Computed values

Within PET-OMAD-S (machine-learned potential), stannite-type Cu2ZnGeSe4 (+3% (001) biaxial strain) is found to have a cell volume per atom of 21.8 A^3/atom. Experimentally, unstrained Cu2ZnGeSe4 (I-42m) has a volume of 21.73 Å³/atom (diffraction).
monoclinic ordered Ba0.5Sr0.5Ga2Te4 (#5) was studied in PET-OMat-S (machine-learned potential), where its bulk modulus B0 equals 21 GPa.
MnFePtNi (Pmmm) was studied in GGA-PBEsol (remark: not the ground state), where its D(E) averaged from about 0.2 eV below to about 0.2 eV above EF equals 1.152 states/eV per atom, its ⟨vF⟩ equals 2.895 10⁵ m/s, its spin polarization near EF equals 27.17 % and its largest single-site spin moment (m_max) equals 2.630 μ_B.
Within GGA-PBE, tetragonal SrAl2TiO6 (#123) (lattice fixed to that of SrAl2ZrO6) is found to have a ⟨dNN⟩ of 1.990 Å and an average distance from the Ti site to its 12 nearest neighbors of 2.512 Å.
Within GFN1-xTB (tight binding), Mo2S3Se (Pmn21) (+1.5% biaxial strain in the (010) plane) (remark: doubtful: it relaxed to a cell whose proportions differ from the given one's by over 8%) is found to have a cell volume per atom of 19.0 A^3/atom.
Within CHGNet 0.3.0 (machine-learned potential), ferroelectric orthorhombic HfO2 (-1.5% (001) biaxial strain) is found to have an elastic strain energy of 5.500 meV atom⁻¹ and an average in-plane stress (tensile positive) of -5.574 GPa.
Within HSE06@PBE, monoclinic ordered In0.5Ga0.5AlO3 (#8) is found to have a calculated VBM–CBM gap of 3.86 eV.
BaFe2Mn2O8 (R-3) was studied in PBE+U, where its largest single-site spin moment (m_max) equals 4.130 μ_B.
rhombohedral EuSrSeTe (#160) (ε_[0001] = -4.5%, uniaxial) was studied in GGA-PBE, where its ⟨vF⟩ equals 1.264 10⁵ m/s, its largest single-site spin moment (m_max) equals 6.609 μ_B, its elastic strain energy equals 10.03 meV atom⁻¹ and its uniaxial normal stress (compression negative) equals -2.008 GPa.
Within WC, cubic Li2HgBi (#216) (lattice fixed to that of Li2AuBi) is found to have a calculated VBM–CBM gap of 0.00 eV.
Within optB88-vdW, a freestanding sheet of GeSe (remark: without LO-TO splitting) is found to have a highest phonon wavenumber at q = 0 (without LO–TO splitting) of 269 1/cm.
Tl8C4Te2SeS (R3m) (+2% biaxial strain in the (11-20) plane) was studied in HSE06 (remark: doubtful: it includes the strain energy of another functional's geometry), where its elastic strain energy equals -19.68 meV atom⁻¹.
Within MACE-MPA-0 (machine-learned potential), C14 Be2Cr (-1.6% (10-10) biaxial strain) is found to have a cell volume per atom of 8.5 A^3/atom.
orthorhombic perovskite LaCrO3 was studied in r²SCAN (remark: not the ground state; doubtful: it includes the strain energy of another functional's geometry), where its formation enthalpy equals -3.17 eV per atom. In experiments on it, the formation enthalpy is -1536 kJ/mol (298.15 K, from solid-state cell emf measured at 875-1175 K).
Within GGA-PBEsol, hexagonal Ba2PtAuAs2 (#187) (+1.5% (11-20) biaxial strain) is found to have a D(E) averaged from about 0.2 eV below to about 0.2 eV above EF of 0.348 states/eV per atom.
Within PBEsol+U, cubic GdO2 (#225) (under 4 GPa pressure) is found to have a calculated VBM–CBM gap of 0.00 eV.
Within GGA-PBEsol, tetragonal RbCuVN2 (#115) (remark: doubtful) is found to have a formation enthalpy of -0.28 eV per atom.
Within GGA-PBE, marcasite-type FeSe2 (#58) (ε_[001] = +1.5%, uniaxial) (remark: doubtful) is found to have a cell volume per atom of 16.9 A^3/atom. Experiment gives unstrained FeSe2 (Pnnm) a volume of 16.48 Å³/atom (50 K, diffraction).
orthorhombic Ca2SnO4 (#55) (-1.5% axial strain along [001] at fixed cross-section) was studied in HSE06@PBE, where its calculated lowest direct bandgap equals 4.444 eV. Measurements on unstrained Ca2SnO4 (Pbam) find a band gap of 5.05 eV.
rutile SnO2 (ε_[001] = +1%, uniaxial) was studied in GGA-PBEsol, where its mean transverse normal strain equals -0.364 %.
Within RPBE, trigonal ordered InSb0.5As0.5 (#156) is found to have a cell volume per atom of 34.4 A^3/atom.
Within GGA-PBEsol, Hf2TiVO8 (Cm) (-1.5% uniaxial strain along [001]) (remark: doubtful) is found to have an electron effective mass of 2.41 m₀.
Within GGA-PBE, tetragonal LiNbO3 (#99) (remark: without LO-TO splitting) is found to have a highest phonon wavenumber at q = 0 (without LO–TO splitting) of 770 1/cm. In the lab, LiNbO3 (R-3) shows a highest zone-centre phonon of 738 cm⁻¹ (powder, Raman scattering).
Within PET-OMAD-S (machine-learned potential), a freestanding sheet of PtTe2 (remark: without LO-TO splitting) is found to have a highest phonon wavenumber at q = 0 (without LO–TO splitting) of 188 1/cm.